crystal	space group	functional	result	experiment
AlIn2N3	Cmc2_1	HSE	electronic contribution to the dielectric constant 5.66; optical index n 2.38; optical anisotropy Δn 0.021; R (below Eg) 0.166; αel 11.8 Å³ per formula unit	-
FeSbO4	Cmmm	r2SCAN+U and HSE06	electronic contribution to the dielectric constant 4.66; ionic dielectric constant 10.2; optical index n 2.16; optical anisotropy Δn 0.191; R (below Eg) 0.134; αel 8.75 Å³ per formula unit	-
FeMgP2O7	P-1	r2SCAN+U and HSE06	electronic contribution to the dielectric constant 2.78; ionic dielectric constant 4.31; optical index n 1.67; optical anisotropy Δn 0.033; R (below Eg) 0.062; αel 10.8 Å³ per formula unit	-
Cs3HSe2O8 phase III	-	HSE	electronic contribution to the dielectric constant 2.47; optical index n 1.57; optical anisotropy Δn 0.044; R (below Eg) 0.049; αel 21.4 Å³ per formula unit	-
BaAgIrF6	P312	HSE	electronic contribution to the dielectric constant 2.36; optical index n 1.54; optical anisotropy Δn 0.054; R (below Eg) 0.045; αel 11.9 Å³ per formula unit	-
cesium telluride	Pnma	r2SCAN and r2SCAN+rVV10	electronic contribution to the dielectric constant 4.09; ionic dielectric constant 4.66; optical index n 2.02; optical anisotropy Δn 0.058; R (below Eg) 0.115; αel 17.7 Å³ per formula unit	-
MnAgF6	P-1	r2SCAN+U and HSE06	electronic contribution to the dielectric constant 3.14; ionic dielectric constant 3.22; optical index n 1.77; optical anisotropy Δn 0.209; R (below Eg) 0.078; αel 10.1 Å³ per formula unit	-
orthorhombic cadmium diphosphide	-	r²SCAN	electronic contribution to the dielectric constant 8.77; ionic dielectric constant 1.86; optical index n 2.96; optical anisotropy Δn 0.125; R (below Eg) 0.245; αel 12.1 Å³ per formula unit	CdP2 (P43212): refractive index 3.281 (single crystal, at 632.8 nm, along c, 293 K); CdP2 (tetragonal): electronic permittivity 8.1 (single crystal, in the basal plane, 300 K, infrared reflectivity oscillator fit)
La2CF2	P-3m1	r²SCAN	electronic contribution to the dielectric constant 6.63; ionic dielectric constant 71.2; optical index n 2.57; optical anisotropy Δn 0.616; R (below Eg) 0.194; αel 14.2 Å³ per formula unit	-
Ag2FeSnS4	I-42m	r2SCAN and PBEsol+U	electronic contribution to the dielectric constant 8.89; ionic dielectric constant 2.07; optical index n 2.98; optical anisotropy Δn 0.001; R (below Eg) 0.248; αel 31.6 Å³ per formula unit	-
LaBaSe2F	P4/nmm	r2SCAN and r2SCAN+rVV10	electronic contribution to the dielectric constant 5.01; optical index n 2.24; optical anisotropy Δn 0.074; R (below Eg) 0.146; αel 19.2 Å³ per formula unit; max. polar LO freq. 344 cm^-1	-
Ho2CdS4	Fd-3m	HSE	electronic contribution to the dielectric constant 5.33; optical index n 2.31; optical anisotropy Δn 0.000; R (below Eg) 0.156; αel 24.4 Å³ per formula unit	-